r2SCAN predicts that VCo4Ga3 [I4/mmm, no. 139] has an atomic volume of 11.7 Å^3/atom.

r²SCAN+SOC predicts that GeBi2S2Te2 [Pmm2, no. 25] has an atomic volume of 31.4 Å^3/atom.

r2SCAN predicts that BaTiS4 [C2/c, no. 15] has an atomic volume of 28.0 Å^3/atom.

MACE-MPA-0 (machine-learned potential) predicts that URh2Ge2 [I4/mmm, no. 139] (+2.4% axial strain in the [100] direction) has an atomic volume of 17.9 Å^3/atom.

HSE06 predicts that Mg3Cd3S4Se2 [P3m1, no. 156] (under biaxial strain of +3% in the (0001) plane) has an atomic volume of 26.0 Å^3/atom.

PBEsol gives CaY2GaO [P4/mmm, no. 123] an atomic volume of 20.2 Å^3/atom.

SevenNet-0 (machine-learned potential) predicts that Zr3CrAl2C2 [P3m1] has an atomic volume of 15.7 Å^3/atom.

SevenNet-l3i5 (machine-learned potential) predicts that Ta3CrAl2C2 [P3m1, no. 156] (under biaxial strain of +1% in the (0001) plane) has an atomic volume of 13.9 Å^3/atom.

PET-OMAD-S (machine-learned potential) predicts that Na2AgBiS4 [P2] has an atomic volume of 21.5 Å^3/atom.

PET-OMat-S+D3(BJ) (machine-learned potential) gives C5H8F4N2O [C2/c, no. 15] (1.5 GPa) an atomic volume of 8.2 Å^3/atom. In the lab, C5H8F4N2O (C2/c) at ambient pressure shows a volume of 9.04 Å³/atom (93 K, diffraction).

r2SCAN gives Y3ScIn4 [Im-3m, no. 229] an atomic volume of 25.5 Å^3/atom.

PBEsol predicts that Na2CdGeSe2Te2 [Fmm2, no. 42] has an atomic volume of 31.9 Å^3/atom.

rVV10 predicts that C6H6In2F2O4 [P-1] (at 1 GPa) has an atomic volume of 10.5 Å^3/atom.

PBEsol predicts that CuZnS2O8 [C2/m, no. 12] (under biaxial strain of +1.5% in the (001) plane) has an atomic volume of 11.3 Å^3/atom.

r²SCAN+D3(BJ) gives C11H7N [P2_1, no. 4] (3 GPa) an atomic volume of 8.4 Å^3/atom. In the lab, C11H7N (P21) at ambient pressure shows a volume of 10.20 Å³/atom (100 K, diffraction).

HSEsol gives RhRu5 [Cmmm, no. 65] an atomic volume of 13.0 Å^3/atom.

PBEsol gives Cr2MoCu12 [I4/m, no. 87] an atomic volume of 12.0 Å^3/atom.

r2SCAN predicts that Ti5W3CN3 [Imm2, no. 44] (4 GPa) has an atomic volume of 12.2 Å^3/atom.

PBEsol gives Co2NiCu2 [C2/m, no. 12] (-1% axial strain in the [010] direction) an atomic volume of 10.7 Å^3/atom.

PBEsol gives IrRhZnAl [P4_2/mmc, no. 131] an atomic volume of 13.2 Å^3/atom.

r2SCAN gives Pu2O3 [P-3m1, no. 164] (+2.4% axial strain in the [11-20] direction) an atomic volume of 14.7 Å^3/atom. As measured, unstrained Pu2O3 (P-3m1) has a volume of 15.10 Å³/atom (diffraction).

HSE06 predicts that RuGa [Immm, no. 71] has an atomic volume of 14.1 Å^3/atom. In experiments on RuGa (Pm-3m), the volume is 13.64 Å³/atom (diffraction).

PET-OMAD-S (machine-learned potential) gives Cu4Al2InBS8 [C2, no. 5] (under biaxial strain of -1% in the (001) plane) an atomic volume of 17.3 Å^3/atom.

rev-vdW-DF2 predicts that Hf3TeS5 [P31m, no. 157] has an atomic volume of 23.9 Å^3/atom.

LDA gives Cd5S4Te [I-4] an atomic volume of 25.2 Å^3/atom.

r2SCAN gives Rb3ClBr2 [P-3m1, no. 164] an atomic volume of 39.7 Å^3/atom.

rVV10 predicts that C20H14N2 [P-1, no. 2] (2 GPa) (remark: doubtful: the cell isn't fully relaxed) has an atomic volume of 8.1 Å^3/atom. As measured, C20H14N2 (P-1) at ambient pressure has a volume of 9.23 Å³/atom (293 K, diffraction).

SOGGA gives ScP [P63/mmc] (started as wurtzite) an atomic volume of 22.2 Å^3/atom. When ScP (Fm-3m) is measured, the volume is 18.74 Å³/atom (diffraction).

PBEsol gives Mo4Cu3O12 [Im-3, no. 204] an atomic volume of 10.7 Å^3/atom.

rev-vdW-DF2 gives CuPtI6 [C2/m, no. 12] an atomic volume of 32.0 Å^3/atom.

PBEsol gives Ni3Au2Zn3 [P-4m2] (+1.5% uniaxial strain along [001]) an atomic volume of 13.1 Å^3/atom.

PET-OMAD-S (machine-learned potential) gives BaNiCl6 [R-3m, no. 166] (1 GPa) an atomic volume of 22.5 Å^3/atom.